[DFT (LDA)] Ti2CuBe3 intermetallic (R-3m, no. 166): energy of formation = -0.2 eV per atom
[DFT (r2SCAN)] NaGe2N3 (Cmc21, no. 36): energy of formation = -0.3 eV per atom
[r²SCAN+rVV10] indium chromium telluride In2CrTe4 (C2, no. 5): energy of formation = -0.3 eV per atom
[r²SCAN+rVV10] Mg2AlV2O6 (C2/m): energy of formation = -2.8 eV per atom
[r²SCAN+U] nickel manganese fluoride NiMn2F6 (P-31m, no. 162): energy of formation = -2.7 eV per atom
[DFT (r2SCAN)] silver aluminum sulfide AgAlS2 (P3m1, no. 156): energy of formation = -0.8 eV per atom
[DFT (PBE)] zirconium titanium oxide Zr2Ti7O9 (P-62m, no. 189): energy of formation = -2.6 eV per atom
[hybrid DFT (HSE06)] calcium lutetium copper selenide CaLuCuSe3 (Cmcm, no. 63): energy of formation = -1.7 eV per atom
[DFT (PBE)] thallium vanadium selenide Tl3VSe4 (I-43m, no. 217): energy of formation = -0.6 eV per atom
[DFT (r2SCAN)] niobium nickel silicide Nb2Ni7Si5 (I4/mmm, no. 139): energy of formation = -0.5 eV per atom
[DFT (r2SCAN)] strontium magnesium manganese nitride SrMgMnN2 (P-3m1, no. 164): energy of formation = -0.8 eV per atom
[DFT (r2SCAN)] Ga5Al(BO3)6 (P-1, no. 2): energy of formation = -2.4 eV per atom
[r²SCAN+U] Mn5H2F8 (I41md): energy of formation = -2.3 eV per atom
[DFT (PBE)] FeNiSi4 (R-3m), no spin: energy of formation = -0.4 eV per atom
[r²SCAN+rVV10] magnesium cadmium sulfide MgCd2S3 (Immm, no. 71): energy of formation = -1.0 eV per atom
[DFT (r2SCAN)] Ni3Fe3Se5S3 (Cm, no. 8): energy of formation = -0.4 eV per atom
[DFT (r2SCAN)] Cs4BS2I3 (P-62m, no. 189): energy of formation = -1.5 eV per atom
[r²SCAN+rVV10] Tl2Co2Te2Cl (Cmmm): energy of formation = -0.4 eV per atom
[DFT (r2SCAN)] magnesium vanadium oxide Mg3V2O5 (P21/m, no. 11): energy of formation = -2.7 eV per atom
[DFT (r2SCAN)] VRu2Be intermetallic (Fm-3m, no. 225): energy of formation = -0.4 eV per atom
[DFT (r2SCAN)] tantalum iron germanide TaFeGe (P4/nmm, no. 129): energy of formation = -0.3 eV per atom
[DFT (r2SCAN)] B32 LiGa: energy of formation = -0.4 eV per atom [experimental value: formation enthalpy -69 kJ/mol (by direct reaction calorimetry)]
[r²SCAN+rVV10] rubidium mercury bromide RbHg2Br5 (P21/m, no. 11): energy of formation = -0.9 eV per atom
[DFT (r2SCAN)] potassium gold antimonide K3Au3Sb2 (R-3m, no. 166): energy of formation = -0.5 eV per atom